{"compound": "BaCd₂P₂", "space_group": "P3̄m1", "system": "(112̄0) biaxial strain, ε = -0.5%", "method": "PBE0", "calculated smallest valence-to-conduction band gap at the same k-point [eV]": 1.926, "experiment": "unstrained BaCd2P2 (P-3m1): band gap = 1.51 eV (extrapolated with Varshni's formula, for 0 K, by photoluminescence)"}
{"compound": "CaO₆Sn₂Sr", "space_group": "P4/mmm", "system": "external pressure of 12 GPa", "method": "DFT (PBEsol)", "calculated electronic band gap [eV]": 2.37}